Computed values

an optimally tuned hybrid with spin-orbit coupling predicts that AuRbCl₄ in C2/c (structure from r2SCAN with the rVV10 vdW correction) has a computed Eg^dir of 4.65 eV. vdW-DF2 predicts that Cd₄As₂Br₃ in Pa3̄ has a cell parameter a of 13.251 Å. In the lab, it shows a = 12.625 Å (150 K, diffraction). DFT-HSE06 predicts that C14 Mn₂Nb has an average volume per atom of 16.4 Å^3/atom. r²SCAN+rVV10 predicts that BaLiB₉O₁₅ in R3̄c has a formation energy per atom of -2.73 eV per atom. PET-MAD, harmonic, on a structure that the potential relaxed and DFT didn't gives KNb3O8 in Cmcm (remark: without LO-TO splitting) a top zone-centre optical mode of 952 1/cm. PBE0 predicts that GdFeO3 in Pnma (remark: without LO-TO splitting) has a top zone-centre optical mode of 667 1/cm. Experimentally, it has a highest zone-centre phonon of 640.5 cm⁻¹ (powder, 80 K, Raman). DFT-HSE06 predicts that rock salt SmTe in Fm3̄m (explicit 4f valence electrons) has a cell parameter a of 6.643 Å. In experiments on it, a = 6.594 Å (cubic). revPBE+D3 gives WOCl₄ in I4 (remark: D3 may have made this false) a formation energy per atom of -1.28 eV per atom. Experiment gives it a formation enthalpy of -671.1 kJ/mol (298.15 K). rev-vdW-DF2 gives monoclinic Al₂SrO₄ a computed band gap of 4.19 eV. When it is measured, the band gap is 6.5 eV. SCAN predicts that defect chalcopyrite Ga₂HgSe₄ has a formation energy per atom of -0.54 eV per atom. G0W0 from HSE06 predicts that Cs5P5Se12 in P-4 (on the r2SCAN+rVV10 structure) has a computed Eg^dir of 3.19 eV. When Cs5P5Se12 (P-4) is measured, the optical gap is 2.17 eV (approximate, absorption edge). DFT-PBE gives ZnCs₂Ge₃Te₈ in P2₁2₁2₁ a cell parameter a of 8.313 Å, a b of 14.121 Å and a cell parameter along the c axis of 19.014 Å. When it is measured, a = 8.134, b = 13.114, c = 18.826 Å (293 K, diffraction, on the paper's own axes). r²SCANh gives chalcopyrite ZnSiAs₂ (remark: of the electrons alone, at long wavelengths) an index of refraction (n) of 3.20 and a Δn of 0.0259. When it is measured, the refractive index is 3.1 (experimental value quoted from a compilation). DFT-PBEsol predicts that Mn₂SiO₄ in Pnma has a cell parameter a of 10.439 Å, a b of 6.209 Å and a cell parameter along the c axis of 4.876 Å. Experimentally, it has a = 10.599, b = 6.253, c = 4.901 Å (neutron powder diffraction, on the paper's own axes). r²SCANh predicts that L12 In₃Tm has a formation energy per atom of -0.49 eV per atom. vdW-DF3-opt2 gives half-Heusler CoHfSb a cell parameter a of 6.025 Å. When it is measured, a = 6.038 Å. optB88-vdW gives MgCaSiO₄ olivine a cell parameter a of 11.099 Å, a b of 6.386 Å and a cell parameter along the c axis of 4.847 Å. In experiments on it, a = 11.11, b = 6.389, c = 4.828 Å (diffraction, on the paper's own axes). HSEsol predicts that Rb₂Zn₃Se₄O₁₂ in P2₁/c has an average volume per atom of 17.4 Å^3/atom. Experiment gives it a volume of 17.32 Å³/atom (293 K, diffraction). r²SCAN+rVV10 gives BiVO₈Se₂ in P2₁/c a cell parameter a of 6.758 Å, a b of 7.100 Å, a cell parameter along the c axis of 27.063 Å and an angle β between lattice vectors a and c of 90.49 degrees. PBE0 predicts that Ta₂K₃AsSe₁₁ in Cc has a computed band gap of 2.74 eV. r²SCAN0 gives spinel Cr₂HgS₄ a formation energy per atom of -0.98 eV per atom. DFT-r2SCAN predicts that MgGa2S4 in C2/c has an average volume per atom of 21.1 Å^3/atom. Measurements on it find a volume of 20.81 Å³/atom (diffraction). r²SCAN+rVV10 gives hausmannite (Mn₃O₄) an effective isotropic shear modulus μ of 47.0 GPa, an isotropic modulus of elasticity E of 128 GPa, a Poisson's ratio of a randomly oriented polycrystal of 0.358, an elastic constant C11 of 272 GPa, an elastic constant C12 of 94.8 GPa and an elastic constant C13 of 114 GPa. PBE+D3 gives LiNO3 in R-3c a cell parameter a of 4.705 Å and a cell parameter along the c axis of 15.103 Å. When LiNO3 (R-3c) is measured, a = 4.692, c = 15.206 Å (calcite type (NaNO3 structure), hexagonal cell, 293 K). PBE+D3 predicts that sphalerite-type CuF has a cell parameter a of 4.824 Å. HSE06+D3 gives chalcopyrite MnGeP₂ (remark: D3 may have made this false) a computed Eg^dir of 2.33 eV. rev-vdW-DF2 predicts that Y3Sc2Al3O12 in Ia-3d has a cell parameter a of 12.355 Å. As measured, Y3Sc2Al3O12 (Ia-3d) has a = 12.324 Å. revPBE+D3 predicts that huebnerite WMnO₄ (remark: D3 may have made this false) has an effective isotropic shear modulus μ of 55.2 GPa, an isotropic modulus of elasticity E of 144 GPa, a Poisson's ratio of a randomly oriented polycrystal of 0.308, an elastic constant C11 of 185 GPa, an elastic constant C12 of 81.6 GPa and an elastic constant C13 of 95.9 GPa. QSGW predicts that alpha-SnSe (structure from r2SCAN with the rVV10 vdW correction) has a computed Eg^dir of 1.71 eV. Experimentally, SnSe (Pnma) has a smallest direct gap of 1.07 eV (orthorhombic (GeS-type, Pnma), single crystal, 20 K, photoreflectance). PBE0 gives cubic perovskite ZnKF₃ an elastic constant C33 of 132 GPa, an elastic constant C44 of 35.9 GPa and an elastic constant C66 of 35.9 GPa. As measured, it has a C44 of 38.1 GPa. DFT-PBEsol gives RbTiO₅As in Pna2₁ a static dielectric constant of 20.5. MS2 predicts that NiSO₄ in Cmcm has an average volume per atom of 10.7 Å^3/atom. As measured, it has a volume of 10.68 Å³/atom (diffraction).